Task: estimate the DFT-PBE result for monoclinic AlCo<sub>2</sub>CuO<sub>4</sub> [C2/m].
Answer: heat of formation -0.98 eV atom⁻¹

Task: estimate the DFT-PBE result for TaNbN2 [P-6] (-1.6% biaxial strain in the (0001) plane).
Answer: lattice strain Δd/d<sub>0</sub> of the (0001) planes 0.893 %

Task: estimate the DFT-r2SCAN result for monoclinic MoTi<sub>5</sub>N<sub>6</sub> [C2/m].
Answer: electronic density of states near the Fermi level (within about 0.4 eV) 0.432 states/eV per atom

Q: What does PET-OMAD-S (machine-learned potential) give for trigonal InNa<sub>2</sub>Cl<sub>3</sub> [P-3m1]?
A: The bulk modulus B is 24 GPa.

Task: estimate the LAK result for In3GaPAs3 [Pmm2] (-0.75% uniaxial strain along [100]).
Answer: average volume per atom 27.4 Å³ per atom

Q: What does PET-OMat-S (machine-learned potential) give for theta-Al<sub>2</sub>O<sub>3</sub> [C2/m]?
A: The average volume per atom is 9.6 Å³ per atom.
When Al2O3 (C2/m) is measured, the volume is 9.37 Å³/atom (diffraction).

Task: estimate the DFT-PBEsol result for cubic RuO<sub>2</sub> [Pa-3].
Answer: density 7.901 g/cc, mean nearest-neighbour distance 1.973 angstrom, a 4.818 angstrom and min. NN distance for Ru 1.973 angstrom
Experimentally, it has a = 4.859 Å (time-of-flight neutron powder diffraction). Experimentally, RuO2 (tetragonal, P42/mnm) has a density of 6970 kg/m³ (298 K).

Task: estimate the PET-MAD-S 1.6+D3(BJ) (machine-learned potential) result for rhombohedral CuHV<sub>2</sub>O<sub>6</sub> [R3].
Answer: average volume per atom 9.1 Å³ per atom

Q: What does DFT-r2SCAN give for a sheet of Al3Se2S?
A: The computed E<sub>gap</sub> is 2.29 eV.

Q: What does DFT-PBEsol give for FeB-type TiB (applied [001]–[010] shear of +1.12%)?
A: The electronic density of states near the Fermi level (within about 0.2 eV) is 0.496 states/eV per atom, the energy relative to the unstrained structure is 0.839 meV/atom and the tangential stress is 2.305 GPa.

Task: estimate the DFT-r2SCAN result for rhombohedral OsNbLi<sub>2</sub>S<sub>6</sub> [R-3].
Answer: electronic density of states near the Fermi level (within about 0.2 eV) 0.681 states/eV per atom

Q: What does HSEsol give for monoclinic ordered Na<sub>0.75</sub>Li<sub>0.25</sub>AlO<sub>2</sub> [C2] (at the lattice parameters of LiCu<sub>3</sub>Al<sub>4</sub>O<sub>8</sub>)?
A: The computed E<sub>gap</sub> is 5.82 eV.

Q: What does DFT-PBE give for rhombohedral ordered LiTa<sub>0.5</sub>Nb<sub>0.5</sub>O<sub>3</sub> [R-3] ((0001) in-plane biaxial strain of +3%, no out-of-plane cell relaxation)?
A: The energy relative to the unstrained structure is 16.37 meV/atom and the average in-plane stress (tensile positive) is 7.835 GPa.

Q: What does Stillinger-Weber (force field) give for trigonal Cd<sub>6</sub>S<sub>3</sub>SeTe<sub>2</sub> [P3m1]?
A: The C44 is 27.18 GPa.

Q: What does HSE06@PBE give for MgZnSe2 [Cm]?
A: The computed direct band gap is 2.826 eV.

Q: What does PET-OMat-S (machine-learned potential) give for orthorhombic AlGa<sub>2</sub>AsSb<sub>2</sub> [Imm2]?
A: The lowest zone-centre optic mode frequency (negative when imaginary) is 56.84 cm^-1.

Q: What does DFT-PBE give for Pb2STe [P3m1]?
A: The computed direct band gap is 1.221 eV.

Q: What does HSE06@PBE give for cubic ZnLu<sub>2</sub>S<sub>4</sub> [Fd-3m]?
A: The computed direct band gap is 1.653 eV.
In experiments on ZnLu2S4 (olivine type, Pnma), the band gap is 3.7 eV.

Q: What does DFT-PBEsol give for Cd3ZnS4 [Pm] (+1% biaxial strain in the (001) plane)?
A: The electron effective mass is 0.12 m_e.

Q: What does rev-vdW-DF2 give for orthorhombic Sn<sub>3</sub>MgO<sub>4</sub> [Pmm2] (under 4.5 GPa pressure)?
A: The computed E<sub>gap</sub> is 0.21 eV.

Q: What does DFT-PBE give for cubic ordered Ba<sub>0.5</sub>Ca<sub>0.5</sub>TiO<sub>3</sub> [Fm-3m]?
A: The computed E<sub>gap</sub> is 1.83 eV.

Task: estimate the DFT (LDA) result for tetragonal NaO<sub>4</sub>I [I4<sub>1</sub>/a] (uniaxial strain ∥ [110]: +2.4%, transverse dimensions constant).
Answer: lowest zone-centre optic mode frequency (negative when imaginary) 93.87 cm^-1

Q: What does DFT-PBE give for antiperovskite Sc<sub>3</sub>BPb?
A: The electronic density of states near the Fermi level (within about 0.2 eV) is 0.272 states/eV per atom.

Task: estimate the DFT (LDA) result for orthorhombic ordered AgCl<sub>0.5</sub>I<sub>0.5</sub> [Amm2] (remark: without LO-TO splitting).
Answer: highest-frequency Γ mode without LO–TO splitting 158 cm^-1

Task: estimate the DFT (LDA) result for rhombohedral PbCo<sub>3</sub>MnSi<sub>3</sub> [R3] (remark: doubtful: it includes the strain energy of another functional's geometry).
Answer: heat of formation -0.13 eV atom⁻¹

Task: estimate the DFT-r2SCAN result for orthorhombic GaAgSeS [I2<sub>1</sub>2<sub>1</sub>2<sub>1</sub>] ((001) biaxial strain, ε = -1%).
Answer: electron effective mass 0.14 m_e

Q: What does DFT-PBEsol give for hexagonal GeS<sub>2</sub> [P6<sub>2</sub>22]?
A: The computed direct band gap is 1.004 eV.

Task: estimate the MS2 result for PtNiGe [Pm] (+1.6% biaxial strain in the (010) plane).
Answer: electronic density of states near the Fermi level (within about 0.4 eV) 0.273 states/eV per atom

Task: estimate the DFT-PBE result for rock-salt CaO [Fm-3m].
Answer: static dielectric constant κ 16.3
When CaO (Fm-3m) is measured, the static permittivity is 11.1 (infrared dielectric response).

Q: What does DFT-PBE give for a sheet of MoTe2 (-2% uniaxial strain in its plane, at right angles to a shortest lattice vector)?
A: The energy relative to the unstrained structure is 4.094 meV/atom and the 2D uniaxial stress σ (positive in tension) is -1.823 N/m.

Q: What does PBEsol+D3 give for Mg2CdZn3O6 [P3m1] (+1% biaxial strain in the (11-20) plane)?
A: The average volume per atom is 10.1 Å³ per atom.

Q: What does DFT-PBE give for a 2D form of ordered PdTe<sub>0.5</sub>Se<sub>0.5</sub>S?
A: The a is 5.695 angstrom, the b-axis length is 5.861 angstrom, the mean nearest-neighbour distance is 2.348 angstrom, the thickness between the outermost atoms is 1.607 angstrom, the shortest Se–neighbor distance in the first coordination shell is 2.292 angstrom and the longest Se bond length in the first coordination shell is 2.460 angstrom.